trigonal Sc2YN3 (P-3m1, no. 164); GGA-PBEsol (remark: without LO-TO splitting); ω_max(Γ): 616 1/cm
zinc-blende indium nitride, -4.5% isotropic strain within the (001) plane; PET-OMAD-S+D3(BJ) (machine-learned potential) (remark: without LO-TO splitting); ω_max(Γ): 527 1/cm [measured: InN (F-43m): highest zone-centre phonon 457 cm⁻¹ (film, Raman scattering)]
Mg4SnSe4Te (R3m); PET-OMat-S (machine-learned potential) (remark: without LO-TO splitting); ω_max(Γ): 297 1/cm
Al4TeSe2S (P3m1); PET-MAD-S 1.6+D3(BJ) (machine-learned potential) (remark: without LO-TO splitting); ω_max(Γ): 450 1/cm
monoclinic GaIr4Ta2Sr2 (C2/m, no. 12); PET-MAD-S 1.6 (machine-learned potential) (remark: without LO-TO splitting); ω_max(Γ): 276 1/cm
HfSTe, two-dimensional structure; PET-MAD-S 1.6+D3(BJ) (machine-learned potential) (remark: without LO-TO splitting); ω_max(Γ): 305 1/cm
Al2NP (R3m), -2.25% uniaxial strain along [0001], other dimensions held; PET-OMat-S+D3(BJ) (machine-learned potential) (remark: without LO-TO splitting); ω_max(Γ): 677 1/cm
tetragonal Cd4SSeTe2 (P-42m, no. 111); PET-OMat-S+D3(BJ) (machine-learned potential) (remark: without LO-TO splitting); ω_max(Γ): 243 1/cm
trigonal GaCu2ScO4 (P-3m1, no. 164), -1.5% isotropic strain within the (0001) plane; GGA-PBE (remark: without LO-TO splitting); ω_max(Γ): 718 1/cm
orthorhombic LuGaO3 (Imm2, no. 44); GGA-PBE (remark: without LO-TO splitting); ω_max(Γ): 730 1/cm
orthorhombic GaIn2As3 (Imm2, no. 44); GGA-PBEsol (remark: without LO-TO splitting); ω_max(Γ): 247 1/cm
SiO2 (Imma), +0.8% biaxial strain in the (100) plane; non-SCC DFTB (tight binding) (remark: without LO-TO splitting); ω_max(Γ): 1235 1/cm [measured: unstrained SiO2 (P42/mnm): highest zone-centre phonon 966.2 cm⁻¹ (Raman)]